Simulation summary

formula; symmetry; system; method; result; measured
(11-20) hexagonal molybdenum monophosphide surface; -; d_slab = 8.1 Å; optB86b-vdW; calculated band gap 0.00 eV; bulk MoP (P-6m2): band gap = 0 eV (a metal, no gap)
Heusler SnFe2Ti; Fm-3m; Al-on-Sn substitution (Al_{Sn}), 12.5% Al doping; LDA; average DOS within approximately ±0.4 eV of the Fermi level 0.449 states/eV per atom; -
NbSi3C4; P3m1; Al-on-Si substitution (Al_{Si}) (site 2 of 3), 1 out of 12; r²SCAN; "a 3.152 Å; length of lattice vector c 10.61 Å; avg. dopant–NN distance (4 neighbors) 1.995 Å; volume change per atom 1.066 %"; -
TiSi; Cmmm; (100) surface, 7.2 Å film; PBEsol; average DOS within approximately ±0.2 eV of the Fermi level 0.685 states/eV per atom; -